compound	symmetry	case	method	remark	result	experiment
Ba4CdO5	I4/mmm	-	DFT-PBEsol	-	ΔEf -2.4 eV per atom	-
Cr2F3Cl3	-	isolated sheet, uniaxial ΔL/L0 = +2.4% along the in-plane direction orthogonal to a shortest lattice vector	HSE03	-	largest local magnetic moment (spin contribution) 2.915 μB	-
CdZn2Te3	P3m1	+2% uniaxial strain along [1-100]	DFT (r2SCAN)	without LO-TO splitting	maximum zone-center phonon frequency (no LO-TO splitting) 184 1/cm	-
bismoclite (BiOCl)	P4/nmm	-	DFT-PBE	-	cell volume per atom 20 Å3/atom	volume = 18.49 Å³/atom (293 K, diffraction)
trigonal ScLuAl2O6	P-3m1, #164	-	PET-OMat-S (machine-learned potential)	-	elastic tensor component C44 133.1 GPa	-
trigonal Nb2CN	P-3m1, #164	P-3m1 chemical order, 25% hetero-pairs	DFT-PBEsol	-	lattice parameter a 3.013 Å; c 16.29 Å; ρ_calc 8.242 g/cc; mean NN distance 2.199 Å	-
tetragonal FePd3PtNi3	P-4m2, #115	-	EAM (force field)	-	cell volume per atom 13 Å3/atom	-
HfGeO4	P-4m2	-	HSE06@PBE	-	calculated minimum direct energy gap 2.370 eV	-
BiPS3	-	isolated sheet	PET-OMat-S (machine-learned potential)	-	ΔEf -0.1 eV per atom	-
wurtzite indium(III) antimonide	P63mc, #186	-	PET-OMat-S (machine-learned potential)	-	cell volume per atom 37 Å3/atom	InSb (F-43m): volume = 34.12 Å³/atom (diffraction)
hexagonal NbMoN2	P63/mmc, #194	-3% biaxial strain parallel to (0001)	RPBE	-	electronic DOS in a window of about ±0.2 eV centered on the Fermi energy 0.309 states/eV per atom	-
trigonal MoRuN2	P3m1, #156	pressure: 5 GPa	DFT (r2SCAN)	-	volume change -1.755 %	-
monoclinic ordered Sn0.3125Ge0.6875	Pm, #6	+1.6% biaxial strain parallel to (001)	DFT (r2SCAN)	-	elastic strain energy 5.299 meV atom⁻¹; mean in-plane stress σ∥ (positive = tensile) 2.092 GPa	-
orthorhombic CsLuTi2O6	Amm2, #38	pressure: 6 GPa	DFT-PBEsol	-	conduction-band effective mass 1.42 mₑ	-
orthorhombic Ag5PS4I2	Amm2, #38	+1% biaxial strain parallel to (001)	DFT-PBEsol	-	lattice parameter a 7.509 Å; lattice constant b 11.32 Å; c 6.506 Å; ρ_calc 5.720 g/cc; mean NN distance 2.372 Å; shortest bond length from I to its first coordination sphere 2.815 Å	-
orthorhombic ordered CdS0.5Se0.5	I212121, #24	+1% biaxial strain parallel to (001)	Stillinger-Weber (force field)	-	elastic strain energy 1.662 meV atom⁻¹; mean in-plane stress σ∥ (positive = tensile) 1.012 GPa	-